Calculated properties

MgAl7 in R-3m / PBEsol / a-axis lattice constant: 2.885 Å / c lattice constant: 56.11 Å / crystallographic density Dx: 2.626 g cm⁻³ / mean nearest-neighbor separation: 2.839 Å / minimum nearest-neighbour distance: 2.832 Å
VMoS4 in P-6m2, phosphorus atom occupying a sulfur lattice site (next to 3 Mo), 1 in 16 / PBE+D3(BJ) / a-axis lattice constant: 3.154 Å / c lattice constant: 11.61 Å / average of the 3 shortest interatomic distances from the doping site: 2.417 Å / per-atom volume change ΔV/V0: -1.149 %
PbTaSe2 in P-6m2 / r2SCAN / a-axis lattice constant: 3.467 Å / c lattice constant: 9.409 Å; vs experiment: a = 3.447, c = 9.353 Å (295 K, powder X-ray diffraction)
HfSn3O8 in C2/m, N substituting for O (site 3 of 3), 12.5% N / PBE / a-axis lattice constant: 9.755 Å / b-axis length: 6.517 Å / c lattice constant: 4.872 Å / average of the 3 shortest interatomic distances from the doping site: 2.137 Å / per-atom volume change ΔV/V0: 1.869 %
GeSi3O8 in Cmmm / PBE / a-axis lattice constant: 6.046 Å / b-axis length: 6.098 Å / c lattice constant: 5.500 Å / crystallographic density Dx: 4.666 g cm⁻³ / mean nearest-neighbor separation: 1.791 Å / minimum nearest-neighbour distance: 1.773 Å
Sn2PbSe3 in P-3m1 / PBEsol / a-axis lattice constant: 4.230 Å / c lattice constant: 10.39 Å / crystallographic density Dx: 7.028 g cm⁻³ / mean nearest-neighbor separation: 2.982 Å / minimum nearest-neighbour distance: 2.970 Å
4H-ZnS, aluminum atom occupying a zinc lattice site (site 2 of 2), under +1.6% of biaxial strain in the (0001) plane, 1 in 16 / PBEsol / a-axis lattice constant: 3.847 Å / c lattice constant: 12.31 Å / average of the 4 shortest interatomic distances from the doping site: 2.302 Å / per-atom volume change ΔV/V0: 0.199 %
NaCl-type RbBr / PBEsol / a-axis lattice constant: 6.814 Å; vs experiment: a = 6.85 Å (rock-salt, 298 K)
SnSi2CGe2 in Cm / PBE / a-axis lattice constant: 12.69 Å / b-axis length: 3.689 Å / c lattice constant: 5.460 Å / crystallographic density Dx: 4.746 g cm⁻³ / mean nearest-neighbor separation: 2.155 Å / β (conventional cell): 114.6 degrees
Zn4Te2SeS in P-42m / PBEsol / a-axis lattice constant: 5.797 Å / c lattice constant: 5.769 Å
SnSO4 in Pnma / rev-vdW-DF2 / a-axis lattice constant: 8.575 Å / b-axis length: 5.437 Å / c lattice constant: 7.047 Å / crystallographic density Dx: 4.342 g cm⁻³ / mean nearest-neighbor separation: 1.630 Å / average layer-to-layer distance: 4.287 Å; vs experiment: a = 8.799, b = 5.319, c = 7.115 Å (diffraction, on the paper's own axes), density 4.21 g/cm³ (experimental, not X-ray)
GaIn2AsP2 in Cc / r2SCAN / a-axis lattice constant: 7.131 Å / b-axis length: 12.36 Å / c lattice constant: 7.092 Å / β (conventional cell): 109.2 degrees
Fe2SeTe in P-6m2 / PBEsol / a-axis lattice constant: 3.886 Å / c lattice constant: 4.944 Å / crystallographic density Dx: 8.171 g cm⁻³ / mean nearest-neighbor separation: 2.464 Å / minimum nearest-neighbour distance: 2.366 Å
Ta5Si3 in Fmmm / LDA / a-axis lattice constant: 9.161 Å / b-axis length: 9.161 Å / c lattice constant: 11.76 Å
Co6NbTi in P4/mmm / PBEsol / a-axis lattice constant: 3.555 Å / c lattice constant: 7.097 Å / crystallographic density Dx: 9.152 g cm⁻³ / mean nearest-neighbor separation: 2.497 Å / average distance d_avg from Nb to the 12 nearest atoms: 2.526 Å
V2Si3C5 in P3m1, antimony atom occupying a silicon lattice site (site 2 of 3), 1 in 12 / PBE / a-axis lattice constant: 3.136 Å / c lattice constant: 13.11 Å / average of the 4 shortest interatomic distances from the doping site: 2.090 Å / per-atom volume change ΔV/V0: 2.179 %
geikielite (TiMgO3) in R-3 / r2SCAN / a-axis lattice constant: 5.054 Å / c lattice constant: 13.87 Å; vs experiment: a = 5.053, c = 13.89 Å (ilmenite, powder)
Hf3Zr3Pd2Si8 in Pm, Al substituting for Si (site 3 of 8), 6.25% Al / r2SCAN / a-axis lattice constant: 6.735 Å / b-axis length: 3.791 Å / c lattice constant: 10.44 Å / average of the 9 shortest interatomic distances from the doping site: 2.775 Å / per-atom volume change ΔV/V0: 0.377 %
Sb4P3Cl3 in Pm, S substituting for Cl (site 6 of 6), 16.7% S / PBE+D3(BJ) / a-axis lattice constant: 11.52 Å / b-axis length: 3.795 Å / c lattice constant: 11.43 Å / average of the 2 shortest interatomic distances from the doping site: 2.539 Å / per-atom volume change ΔV/V0: -0.107 %
SiSn in P3m1, phosphorus atom occupying a tin lattice site (next to 4 Sn), 1 in 12 / PBEsol / a-axis lattice constant: 4.187 Å / c lattice constant: 10.30 Å / average of the 4 shortest interatomic distances from the doping site: 2.585 Å / per-atom volume change ΔV/V0: -2.304 %
1T-VS2 in P-3m1, P substituting for S, 1 in 18 / r²SCAN+D3(BJ) / a-axis lattice constant: 3.175 Å / c lattice constant: 5.750 Å / average of the 3 shortest interatomic distances from the doping site: 2.359 Å / per-atom volume change ΔV/V0: -0.881 %
C in Fd-3m / PBEsol / a-axis lattice constant: 3.557 Å / crystallographic density Dx: 3.546 g cm⁻³ / mean nearest-neighbor separation: 1.540 Å / d_min (non-H atoms only): 1.540 Å; vs experiment: a = 3.567 Å (diamond, 298 K, natural specimen, X-ray diffraction), density 3.5 g/cm³ (diamond, CVD)
R-Nb2O5, ruthenium atom occupying a niobium lattice site, 12.5% Ru / r2SCAN / a-axis lattice constant: 12.84 Å / b-axis length: 3.829 Å / c lattice constant: 3.945 Å / average of the 6 shortest interatomic distances from the doping site: 1.956 Å / per-atom volume change ΔV/V0: -1.115 %
MoNbTi2N4 in P-3m1 / r2SCAN / a-axis lattice constant: 2.888 Å / c lattice constant: 11.18 Å
HfSnO3 in R-3 / rev-vdW-DF2 / a-axis lattice constant: 5.413 Å / c lattice constant: 20.39 Å / crystallographic density Dx: 6.649 g cm⁻³ / mean nearest-neighbor separation: 2.102 Å / average layer-to-layer distance: 6.795 Å
Ge5Si in R3 / PBE / a-axis lattice constant: 6.969 Å / c lattice constant: 19.92 Å
Heusler Pd2LiGe, gold atom occupying a palladium lattice site, 1 in 16 / r2SCAN / a-axis lattice constant: 6.047 Å / average of the 8 shortest interatomic distances from the doping site: 2.640 Å / per-atom volume change ΔV/V0: 0.955 %
Pd2MoNbSi2 in Pmn21 / PBE / a-axis lattice constant: 3.718 Å / b-axis length: 6.453 Å / c lattice constant: 7.483 Å / crystallographic density Dx: 8.471 g cm⁻³ / mean nearest-neighbor separation: 2.487 Å / minimum nearest-neighbour distance: 2.377 Å
NiCoFe2 in Cmcm / PBE / a-axis lattice constant: 5.388 Å / b-axis length: 8.342 Å / c lattice constant: 4.117 Å / crystallographic density Dx: 8.232 g cm⁻³ / mean nearest-neighbor separation: 2.429 Å / minimum nearest-neighbour distance: 2.422 Å
TiSiO4 in P2, antimony atom occupying a titanium lattice site (site 2 of 2), 1 in 6 / PBE / a-axis lattice constant: 5.915 Å / b-axis length: 5.368 Å / c lattice constant: 9.393 Å / average of the 4 shortest interatomic distances from the doping site: 1.977 Å / per-atom volume change ΔV/V0: -0.678 %
K2BiNbO6 in Fm-3m / r2SCAN / a-axis lattice constant: 8.159 Å
Zn3SeTe2 in I-4m2 / PBEsol / a-axis lattice constant: 4.202 Å / c lattice constant: 17.70 Å